crystal & symmetry & system & functional & remark & IP [eV] & experiment \\
\hline
fluorite-type UN$_2$(111) surface & - & 9.0 Å slab & PBEsol & - & 5.5 & - \\
SbGaS2Te & Cc & (010) surface, 13.9 Å film & PBEsol & - & 5.2 & - \\
tetragonal O4 Sn1 Zr1(100) surface & I$\bar{4}$m2 & 7.9 Å slab & r2SCAN & - & 7.2 & - \\
tetragonal I1 O4 Tl1(001) surface & I4$_1$/a & 12.6 Å slab & PBEsol & - & 7.2 & - \\
monoclinic Se1 Sn1 & P2$_1$/m & two-dimensional (2D) nanosheet, 1-layer slab & EV93 & doubtful: the cells may differ in a second way, such as a distortion that only some of them made, so their differences needn't come from the stated change & 3.8 & Se1 Sn1 (orthorhombic (GeS-type, Pnma)): ionisation energy 4.92 eV ((100) face, XPS secondary cut-off) \\
orthorhombic Cu1 S1 Sb1(010) surface & Pnma & 5.9 Å slab & SOGGA & - & 4.8 & - \\
Pt2 S3 Se1 & - & neutral S on the Se site in a sheet, supercell size: 36 atoms & HSE06 & doubtful & 6.7 & - \\
tetragonal Hg3 Se4 Zn1(100) surface & I$\bar{4}$2m & 12.0 Å slab & LDA & - & 5.9 & - \\
SrO2 & Immm & (100) surface, 14.7 Å film & HISS & - & 4.8 & - \\
monoclinic Br4 Cl2 Hf1 In2(001) surface & C2/m & 6.0 Å slab & r2SCAN & - & 6.7 & - \\
hexagonal K1 P1 Zn1(11$\bar{2}$0) surface & P$\bar{6}$m2 & 8.1 Å slab & r²SCAN+rVV10 & - & 3.7 & - \\
monoclinic S4 Se1 Sr5(100) surface & C2/m & 18.4 Å slab & HSEsol & - & 4.0 & - \\
trigonal H2 I1 La1 & P$\bar{3}$m1 & two-dimensional (2D) nanosheet, 1-layer slab & N12-SX & - & 6.3 & - \\
monoclinic Ba2 P1 Sb1 Sn1(010) surface & P2$_1$/m & 6.9 Å slab & LDA & - & 3.7 & - \\
F1 Ge1 Sr1 & - & (11$\bar{2}$0)-oriented slab, ca. 8 Å thick, in the ordered crystal's own setting & r2SCAN & - & 3.4 & - \\
tetragonal Cs3 F1 H2(110) surface & I4/mmm & 12.2 Å slab & r2SCAN & - & 3.2 & - \\